First-principles data

compound	space group	system	theory	result	measured
ordered AgAlS₀.₅Se₁.₅	C2	-	r2SCAN+rVV10+SOC	calculated lowest direct bandgap 1.984 eV	-
scheelite-type ScVO4	I41/a	-0.75% biaxial strain in the (001) plane	HSE06 hybrid DFT	calculated lowest direct bandgap 4.003 eV	unstrained ScVO4 (I41/amd): optical gap = 3.49 eV (77 K, lowest band of the luminescence excitation spectrum)
Cl3 Cs2 F1 H2	Fmm2	ε_[100] = +2.4%, uniaxial	MN12-L	calculated lowest direct bandgap 4.031 eV	-
InCdBiCl6	P312	-	DFT-LDA	calculated lowest direct bandgap 2.900 eV	-
ZrSn2O6	P-31m	-	HSE06 hybrid DFT	calculated lowest direct bandgap 4.968 eV	-
Hg1 S3 Zn2	R3m	-	HSE06 hybrid DFT	calculated lowest direct bandgap 1.752 eV	-
chalcopyrite ZnSnAs₂	-	under biaxial strain of +0.5% in the (001) plane	evGW@r2SCAN	calculated lowest direct bandgap 0.609 eV	unstrained ZnSnAs2 (I-42d): band gap = 0.7 eV
Ba2 Mg2 O1 P2	I4/mmm	-	DFT (PBEsol)	calculated lowest direct bandgap 0.340 eV	-
zinc-blende BeTe	-	ε_[001] = +0.75%, uniaxial	N12-SX	calculated lowest direct bandgap 4.407 eV	unstrained BeTe (F-43m): smallest direct gap = 4.2 eV
wurtzite GaN	-	-	DD-r2SCANH	calculated lowest direct bandgap 3.703 eV	band gap = 3.44 eV (hexagonal, 298 K)
ordered Cd₀.₂Zn₀.₈S₀.₆Te₀.₄	R3m	under 2 GPa	HSE06 hybrid DFT	calculated lowest direct bandgap 1.326 eV	-
ordered Zn₀.₅Hg₀.₅Se	Cm	-	TPSSh	calculated lowest direct bandgap 0.707 eV	-
Ba1 O2 Zn1	Cmcm	under biaxial strain of -0.5% in the (001) plane	WC	calculated lowest direct bandgap 2.358 eV	-
Br2 Nb1 Se2	C2/m	cell parameters taken from NbSe₂I₂	HSE06+D3	calculated lowest direct bandgap 2.027 eV	-
ordered Cd₀.₂Zn₀.₈Te₀.₈S₀.₂	I4̄	-	r2SCAN+rVV10	calculated lowest direct bandgap 1.561 eV	-
α-Si₃N₄	-	-	r2SCAN+D3(BJ)	calculated lowest direct bandgap 5.401 eV	optical gap = 5.6 eV (powder, diffuse reflectance edge)
Ca1 Ga2 Se4	P4̄2m	-	HISS	calculated lowest direct bandgap 2.562 eV; C11 53.51 GPa; C12 45.98 GPa; C13 23.54 GPa; C33 58.96 GPa; C44 -0.27 GPa	-
Ba2YSbO6	Fm-3m	on the lattice of Ba2ScSbO6	DFT-LDA	calculated lowest direct bandgap 4.720 eV	-
theta-Al₂O₃	C2/m	ε_[100] = +0.8%, uniaxial	MS2	calculated lowest direct bandgap 5.391 eV	unstrained Al2O3 (α, R-3c): band gap = 8.7 eV (single crystal)
ZrTi2Ni3Si3	P3m1	-	r2SCAN meta-GGA	calculated lowest direct bandgap 1.171 eV	-
CuPt-ordered InAlP2	R3m	+1% uniaxial strain along [0001]	HSE06 hybrid DFT	calculated lowest direct bandgap 2.334 eV	Al0.5In0.5P (alloy, F-43m): smallest direct gap = 2.69 eV (film, 5 K)
Al1 Sb6 Y5	R3	cell parameters taken from In₅AlSb₆	r2SCAN meta-GGA	calculated lowest direct bandgap 1.317 eV	-
ZnAl2Se4	I-42m	+2% biaxial strain in the (110) plane	HISS	calculated lowest direct bandgap 3.300 eV; elastic strain energy 6.404 meV/atom; half-trace of the in-plane stress tensor (compression negative) 2.083 GPa	unstrained ZnAl2Se4 (I-4): band gap = 3.68 eV (single crystal, 10 K, direct, from A exciton series limit, E||c, excitonic reflection spectra)
Ag1 Sc1 Se3 Sr1	Cmcm	-	GW (G0W0 from HSE06)	calculated lowest direct bandgap 2.519 eV	-
S2 Te1 Y2	Immm	-	LMBJ	calculated lowest direct bandgap 2.509 eV	-
CsTaTeO6	P312	-	HSE06 hybrid DFT	calculated lowest direct bandgap 3.798 eV; hole eff. mass (directional harmonic avg.) 1.926 m0	-
MgCd2WO6	R3	-	QSGW	calculated lowest direct bandgap 4.838 eV	-
wurtzite MgSe	P63mc	-	DD-PBE0	calculated lowest direct bandgap 4.075 eV	MgSe (zinc blende, F-43m): band gap = 4.05 eV (300 K)
Ba3 O2 P2 Se6	P3̄m1	under biaxial strain of +1.5% in the (0001) plane	r2SCAN+SOC	calculated lowest direct bandgap 1.460 eV	-
ordered Cd₀.₂₅Zn₀.₇₅S₀.₇₅Te₀.₂₅	Cm	ε_[100] = +3%, uniaxial	revPBE0	calculated lowest direct bandgap 1.795 eV; elastic strain energy 4.419 meV/atom; uniaxial stress (+ tensile, − compressive) 1.993 GPa	-
Ge3N4	P31c	+3.6% biaxial strain in the (11-20) plane, other dimensions held	DFT (PBEsol)	calculated lowest direct bandgap 1.549 eV	-
ordered NaIn₀.₅Ga₀.₅Se₂	I4̄	under 0.5 GPa	HSE06 hybrid DFT	calculated lowest direct bandgap 2.616 eV	-